Calculated properties

With GAM, we obtain for CaMgZn2Al2 (space group P-3m1) (remark: doubtful: it relaxed to a cell whose proportions differ from the given one's by over 8%) a formation energy from the elements of 0.13 eV/atom.
With PBEsol, we obtain for tetragonal AlCuLa₄ (space group P4/mmm) a formation energy from the elements of -0.12 eV/atom.
Calculations on cubic WTi (space group Fd3̄m) with PBEsol yield a formation energy from the elements of -0.04 eV/atom.
Calculations on YZr2Al (space group P4/mmm) with rVV10 yield a formation energy from the elements of -0.18 eV/atom.
With r2SCAN, we obtain for monoclinic Rh₂Cr (space group C2/m) a formation energy from the elements of -0.08 eV/atom.
Calculations on Sc2RuCo (space group Fm-3m) with r2SCAN yield a formation energy from the elements of -0.44 eV/atom.
With HSE06, we obtain for tetragonal AuZrGe₂ (space group P4/mmm) a formation energy from the elements of -0.39 eV/atom.
With TPSS, we obtain for Sr2AuAs (space group R-3m) a formation energy from the elements of -0.90 eV/atom.
Calculations on cubic GaNiPdTi (space group F4̄3m) with r2SCAN yield a formation energy from the elements of -0.57 eV/atom.
Calculations on tetragonal CdAuZr₂ (space group P4mm) with AM05 yield a formation energy from the elements of -0.32 eV/atom.
With HSE06, we obtain for monoclinic Ru₂Mo₂CN (space group Pm) a formation energy from the elements of 0.10 eV/atom.
With HSE06, we obtain for tetragonal GaZn₂BaGe (space group I4̄m2) (remark: doubtful: it includes the strain energy of another functional's geometry) a formation energy from the elements of -0.32 eV/atom.
With MS1, we obtain for hexagonal AlCuMg (space group P6̄2m) a formation energy from the elements of -0.17 eV/atom.
With PBEsol, we obtain for NaLi2V3O6 (space group Cm) a formation energy from the elements of -2.35 eV/atom.
Calculations on tetragonal Al₂PtRu (space group P4/mmm) with PBEsol yield a formation energy from the elements of -0.93 eV/atom.
Calculations on rhombohedral NbHfPb₂O₆ (space group R3m) with PBEsol yield a formation energy from the elements of -2.27 eV/atom.
Calculations on tetragonal SnInAu₂ (space group I4̄m2) with LDA (remark: doubtful: it includes the strain energy of another functional's geometry) yield a formation energy from the elements of -0.03 eV/atom.
With PBEsol, we obtain for trigonal InSrCsI₆ (space group P312) a formation energy from the elements of -1.32 eV/atom.
Calculations on LiRbTe (space group F-43m) with HSE06 yield a formation energy from the elements of -0.89 eV/atom.
Calculations on cubic Ag₂KSb (space group Fm3̄m) with AM05 yield a formation energy from the elements of 0.07 eV/atom.
Calculations on cubic PbSr₂ (space group Fm3̄m) with RPA@r2SCAN yield a formation energy from the elements of -0.62 eV/atom.
With HSE06, we obtain for tetragonal Pt₃Fe (space group I4/mmm) a formation energy from the elements of -0.40 eV/atom. Experiment gives Pt3Fe (Pm-3m) a formation enthalpy of -82.78 kJ/mol (high-temperature direct synthesis calorimetry).
Calculations on ScOI (space group C2/m) with LDA (remark: doubtful: it includes the strain energy of another functional's geometry) yield a formation energy from the elements of -2.97 eV/atom.
With MS-B86bl, we obtain for chalcopyrite GaCuS₂ (remark: doubtful: it includes the strain energy of another functional's geometry) a formation energy from the elements of -0.48 eV/atom.